According to DFT (r2SCAN), the (11-20) face of wurtzite InSb in P6_3mc (4.7 Å thick film) has an EA of 3.6 eV. Experiment gives InSb (zincblende, F-43m) an electron affinity of 4.72 eV (300 K).
According to DFT (PBE), the (11-20) face of trigonal ordered Cd0.5Zn0.5O in P3m1 (5.2 Å thick film) has a surface energy of 0.7 J m⁻².
According to DFT (r2SCAN), neutral W_Se (site 2 of 2) in monoclinic W3S4Se2 in Cm (supercell size: 27 atoms) has a theoretical E_gap (HOMO-LUMO) of 0.482 eV.
At the DFT (r2SCAN) level, tetragonal BaH2GeO4 in I-42d shows an average electron effective mass of 0.43 m_e.
According to DFT (PBE), IrPt3Si4 in Pm has a lattice parameter a of 5.542 Å, a unit cell dimension b of 3.619 Å and a unit cell dimension c of 6.020 Å.
According to DFT (r2SCAN), the (11-20) face of rhombohedral ordered Ga0.5Al0.5P0.5Sb0.5 in R3m (8.3 Å thick film) has a VBM depth below vacuum of 5.3 eV.
According to DFT (PBEsol), Sn_Sb (site 2 of 2) in monoclinic AgAlSb4O12 in P2/m (Sn doping level: 12.5%) has a lattice parameter a of 4.456 Å, a unit cell dimension b of 9.127 Å, a unit cell dimension c of 5.201 Å, an average distance from the dopant site to its 6 nearest neighbors of 2.072 Å and a relative change in volume per atom of -1.085 %.
According to DFT (PBE), the (100) face of tetragonal BaCuNiAs2 (barium copper nickel arsenide) in I-4m2 (8.4 Å thick film) has a surface energy of 0.6 J m⁻².
At the DFT (PBE) level, Cs4NaLiSb2Cl12 in I4/mmm (remark: doubtful: it includes the strain energy of another functional's geometry) shows a mixing enthalpy with respect to P4/mmm Cs2LiSbCl6 and P4/mmm Cs2NaSbCl6 of -2.475 meV/atom.
According to DFT (PBE), the (111) face of cubic NiTi2 intermetallic in Fm-3m (6.7 Å thick film) has a work function φ of 2.3 eV.
According to hybrid DFT (HSE06), a neutral In vacancy (site 2 of 2) in InGaN2 in P3m1 (32-atom cell) has a theoretical width of the largest electronic gap close to EF of 0.749 eV, a theoretical E_gap (HOMO-LUMO) of 0.749 eV, a net spin magnetisation per cell of 3 μ_B and a maximum local spin moment of 0.558 μ_B. In the lab, In0.5Ga0.5N (alloy, wurtzite, P63mc) shows a band gap of 1.75 eV (film, 295 K, optical absorption).
According to DFT (LDA), rutile VO2 in P42/mnm has a theoretical bandgap energy of 0.0 eV. Experiment gives VO2 (phase not stated) a band gap of 0.6 eV (insulating phase).
According to DFT (r2SCAN), Zr substituting for W in WMo2 in P-3m1 (16.7% Zr) has a DOS within ~0.4 eV of EF of 0.496 states/eV per atom.
At the DFT (PBE) level, the (11-20) face of hexagonal SrIn2P2 (strontium indium phosphide) in P6_3/mmc (6.2 Å thick film) shows a mean NN distance of 2.629 Å, a film thickness (nucleus to nucleus) of 4.307 Å and a shortest interatomic distance of 2.476 Å.
At the DFT (r2SCAN) level, the (001) surface of Ge2Si3 in C2/m (16.1 Å film, hydrogen-capped) shows a distance between the slab's top and bottom atomic planes, not counting H of 15.60 Å and a minimum interatomic distance excluding H atoms of 2.347 Å.
According to hybrid DFT (HSE06), the (110) face of tetragonal Ba2Te3 (barium telluride) in I4_1md (4.7 Å thick film) has an EA of 2.8 eV.
At the DFT (r2SCAN) level, the (001) face of B20 RuSi (4.7 Å thick film) (remark: doubtful: it includes the strain energy of another functional's geometry) shows a surface energy of 2.1 J m⁻².
At the DFT (PBE) level, a sheet of orthorhombic TaMoS4 (tantalum molybdenum sulfide) in Pmmn (2 layers thick) shows a theoretical bandgap energy of 0.0 eV.
According to r2SCAN+D3(BJ)-ATM, a sheet of orthorhombic ordered TiNCl0.75Br0.25 in Fmm2 (1-layer) has a formation energy from the elements of -1.8 eV per atom.
According to DFT (LDA), the (010) surface of Hf4ZnSn in C2/m (3.6 Å film) has a work function φ of 3.4 eV.
At the DFT (PBEsol) level, monoclinic Ti3Ta2NbC6 (titanium tantalum niobium carbide) in C2/m shows a DOS within ~0.4 eV of EF of 0.314 states/eV per atom.
According to PET-OMat-S (machine-learned potential), monoclinic Ga2Al2P3Cl3 in C2 has a mean atomic volume of 21 Å³/atom.
At the HSE06@PBE level, a sheet of monoclinic WSSe in Cm (3 layers thick) shows a theoretical bandgap energy of 1.6 eV. Experimentally, WSSe (P3m1) has an optical gap of 1.89 eV (film, 1 layer, 4 K, reflectance contrast and photoluminescence).
According to DFT (r2SCAN), As_Sn in orthorhombic ordered Sn0.25Ge0.75 in Fmm2 (1 out of 8) (remark: doubtful) has a DOS within ~0.4 eV of EF of 0.135 states/eV per atom.
At the LAK level, KBiS2 in R-3m (remark: doubtful: it includes the strain energy of another functional's geometry) shows a formation energy from the elements of -1.0 eV per atom.
According to DFT (LDA), the (11-20) face of trigonal SnGe4Si in P3m1 (film thickness: 8.3 Å, termination: H) has a VBM depth below vacuum of 4.5 eV.
According to PW91, the (10-10) face of trigonal Fe2Ni intermetallic in P-3m1 (10.1 Å thick film) has a net magnetic moment μ of 1.9 μB/atom.
At the DFT (PBE) level, the (010) surface of Cd3SSeTe in Cm (6.6 Å film) shows a VBM depth below vacuum of 5.6 eV.
At the DFT (LDA) level, the (010) surface of TiPtSi2 in Pmc21 (18.7 Å film) shows a DOS within ~0.2 eV of EF of 0.573 states/eV per atom.
According to DFT (LDA), the (010) surface of HfZrO4 in P21/m (7.2 Å film) has an EA of 2.8 eV.
At the optB88-vdW level, RuCoSi2 in P4/mmm shows a DOS within ~0.2 eV of EF of 0.456 states/eV per atom.
According to DFT (LDA), Sb substituting for S (site 2 of 3) in TaWS3Se in P3m1 (1 in 12) (remark: doubtful) has a DOS within ~0.4 eV of EF of 0.462 states/eV per atom.